DFT-PBE predicts that h-BN-type MgO (-0.8% biaxial strain in the (11-20) plane) has a lowest Γ-point phonon frequency excluding acoustic modes (imaginary reported as negative) of 287.6 cm^-1, a one-third of the trace of the high-frequency dielectric tensor of 2.969 and a directionally averaged long-wavelength refractive index of 1.723. As measured, unstrained MgO (periclase, Fm-3m) has a refractive index of 1.74 (visible light). As measured, unstrained MgO (rocksalt, Fm-3m) has an electronic permittivity of 2.95 (single crystal, 295 K, infrared reflectance).
RPBE predicts that HgAs2O6 [P-31m] has a lowest Γ-point phonon frequency excluding acoustic modes (imaginary reported as negative) of 89.71 cm^-1.
SevenNet-l3i5 (machine-learned potential) gives rock-salt ZrN [Fm-3m] (-2.4% uniaxial strain along [110], other dimensions held) a lowest Γ-point phonon frequency excluding acoustic modes (imaginary reported as negative) of 468.9 cm^-1.
PET-OMAD-S (machine-learned potential) predicts that MgAl2HfO6 [P4/mmm] (at 6 GPa) has a lowest Γ-point phonon frequency excluding acoustic modes (imaginary reported as negative) of -212.0 cm^-1.
DFT-PBEsol predicts that trigonal Al3AsBi2 [P3m1] has a lowest Γ-point phonon frequency excluding acoustic modes (imaginary reported as negative) of 28.73 cm^-1.
MACE-MPA-0 (machine-learned potential) gives HfZr2TiSi8 [Amm2] a lowest Γ-point phonon frequency excluding acoustic modes (imaginary reported as negative) of 119.9 cm^-1.
DFT-PBEsol predicts that a sheet of MoSTe (-1.5% biaxial strain in its plane) has a lowest Γ-point phonon frequency excluding acoustic modes (imaginary reported as negative) of 161.9 cm^-1.
DFT-PBEsol predicts that rhombohedral AlGaPAs [R3m] (+0.5% biaxial strain in the (11-20) plane) has a lowest Γ-point phonon frequency excluding acoustic modes (imaginary reported as negative) of 81.17 cm^-1.